Computed values

CuAgAl2Se2Te2 (space group P1) | r²SCAN | calculated band-gap energy 1.48 eV
TaNbWMo (space group I4/mmm) | OFR2 | calculated band-gap energy 0.00 eV
KSr2Ca3 (space group P4/mmm) | HSE06 | calculated band-gap energy 0.00 eV
BaCuGa (space group P4/nmm) | optB88-vdW | calculated band-gap energy 0.00 eV
Sc2NiGa3 (space group P3m1) | GGA-PBEsol | calculated band-gap energy 0.00 eV
Na2HfAs2 (space group P-3m1) | EV93 | calculated band-gap energy 0.19 eV
α-cristobalite GeO2 (space group P4_12_12) | GGA-PBEsol | calculated band-gap energy 3.38 eV; vs measured: GeO2 (rutile, P42/mnm): band gap 4.68 eV (10 K, optical absorption)
ZnInAlS4 (space group I-4), under biaxial strain of +1.5% in the (100) plane | r²SCAN | calculated band-gap energy 2.61 eV
Kr (space group P6_3/mmc), 3 GPa | r2SCAN+D3(BJ) | calculated band-gap energy 8.32 eV; vs measured: Kr (solid, Fm-3m) at ambient pressure: band gap 11.6 eV (single crystal)
TaWMo2As4 (space group Pmm2) | MS-PBEl | calculated band-gap energy 0.00 eV
Cd3Cu (space group P4/mmm) | GGA-PBEsol | calculated band-gap energy 0.00 eV
VNiSi (space group Imma), cell parameters taken from NbNiSi | HSE06 | calculated band-gap energy 0.00 eV
CaMgK2I6 (space group Pm) | LDA | calculated band-gap energy 2.63 eV
Rb3BrI2 (space group P-3m1) | GGA-PBEsol | calculated band-gap energy 3.74 eV
HfSe3 (space group P21/m), +0.75% uniaxial strain along [010] | rVV10 | calculated band-gap energy 0.16 eV; vs measured: unstrained HfSe3 (ZrSe3 type, P21/m): optical gap 1.02 eV (diffuse reflectance spectroscopy)
K2FeGeTe4 (space group I-42m) | M06-SX | calculated band-gap energy 1.13 eV
CdAu2Sn (space group Fm-3m) | GGA-PBEsol | calculated band-gap energy 0.00 eV
BaPtSb (space group P-6m2) | MGGAC | calculated band-gap energy 0.00 eV; vs measured: band gap 0 eV (a metal, no gap)
Cu2In2Se3S (space group C2), at 4 GPa | HSE06 | calculated band-gap energy 1.10 eV; vs measured: CuInS0.5Se1.5 (alloy, I-42d): band gap 1.0 eV (film, spray pyrolysis)
HfZrSe2Te2 (space group Cm), +3% biaxial (100) strain at constant perpendicular cell length | r2SCAN+D3(BJ) | calculated band-gap energy 0.38 eV
InGa4N5 (space group Imm2) | HSE06 | calculated band-gap energy 2.17 eV; vs measured: InGa4N5 (alloy, P63mc): band gap 2.66 eV (film, 45 nm, band-edge photoluminescence peak)
Rb3RhH6 (space group Fm-3m), -2.4% axial strain along [110] at fixed cross-section | HISS+SOC | calculated band-gap energy 5.18 eV
Cu3VS3Se (space group R3m), +1.5% axial strain along [11-20] at fixed cross-section | AM05+U | calculated band-gap energy 1.26 eV
RhAsSe (space group Pca2_1), cell parameters taken from RhAsS | HSE06 | calculated band-gap energy 1.57 eV
V2Pt3Zn (space group P4/mmm), ε_[001] = -1.5%, uniaxial | PBEsol+DMFT | calculated band-gap energy 0.00 eV
Li2TiN2 (space group P-3m1), +2.4% axial strain along [1-100] at fixed cross-section | rev-vdW-DF2 | calculated band-gap energy 0.85 eV
LaScO2Te (space group I4mm) | HSE06 | calculated band-gap energy 1.62 eV
Mn4Al3GaGe4 (space group I4mm) | AM05 | calculated band-gap energy 0.00 eV
BaZnO2 (space group P3_121) | PBEsol0 | calculated band-gap energy 4.72 eV
In2Al2NSb3 (space group Pmm2) | r2SCAN+SOC | calculated band-gap energy 0.00 eV
AlB2-type TiB2 (space group P6/mmm), -2.25% uniaxial strain along [11-20] | HSE06 | calculated band-gap energy 0.00 eV; vs measured: unstrained TiB2 (P6/mmm): band gap 0 eV (a metal, no gap)
ordered Mo0.75W0.25C (space group Cm) | HSE06 | calculated band-gap energy 0.00 eV